Calculated properties

YInN<sub>2</sub> (space group No. 166), neutral Y vacancy (VY), 28-atom simulation cell by r2SCAN -> calculated widest band gap in the vicinity of the Fermi level 1.991 eV, calculated E<sub>LUMO</sub> − E<sub>HOMO</sub> 0.000 eV
WMo3S6Se2 (space group Pm) by HSE06 -> calculated widest band gap in the vicinity of the Fermi level 1.289 eV, calculated E<sub>LUMO</sub> − E<sub>HOMO</sub> 1.289 eV
GeC (germanium carbide) (space group No. 187), neutral C antisite on the Ge site (CGe), 36-atom simulation cell by GFN1-xTB (tight binding) (remark: doubtful) -> calculated widest band gap in the vicinity of the Fermi level 0.574 eV
M'-yttrium tantalate (space group No. 13), neutral O vacancy (VO) (4-fold site), 24-atom simulation cell by PBE -> calculated widest band gap in the vicinity of the Fermi level 2.309 eV, calculated E<sub>LUMO</sub> − E<sub>HOMO</sub> 1.202 eV; vs experiment: undoped YTaO4 (P2/c): band gap 5.1 eV (powder, absorption edge and luminescence excitation)
MgZnO<sub>2</sub> (space group No. 156), Mn substituting for Zn (MnZn) (site 3 of 3), doped with 16.7% manganese by HSE06 (remark: doubtful: the step to a band edge, which was taken from another method's bands, may not hold here) -> calculated widest band gap in the vicinity of the Fermi level 0.302 eV, calculated E<sub>LUMO</sub> − E<sub>HOMO</sub> 0.302 eV; vs experiment: Mg0.5Zn0.5O (alloy): band gap 4.5 eV (film, metastable solid solution)
AlN (aluminum nitride), nanosheet by PBE -> calculated widest band gap in the vicinity of the Fermi level 2.904 eV, calculated E<sub>LUMO</sub> − E<sub>HOMO</sub> 2.904 eV
GaAl<sub>2</sub>N<sub>3</sub> (space group No. 156), As substituting for N (AsN) (next to 4 Al), 1/12 substitution by PBEsol -> calculated widest band gap in the vicinity of the Fermi level 0.565 eV, calculated E<sub>LUMO</sub> − E<sub>HOMO</sub> 0.565 eV; vs experiment: GaAl2N3 (alloy, P63mc): band gap 4.87 eV (film, optical transmittance and reflectance)
LaYO<sub>3</sub> (lanthanum yttrium oxide) (space group No. 1), neutral H interstitial (H<sub>i</sub>), 30-atom simulation cell by PBEsol -> calculated widest band gap in the vicinity of the Fermi level 2.938 eV, calculated E<sub>LUMO</sub> − E<sub>HOMO</sub> 0.106 eV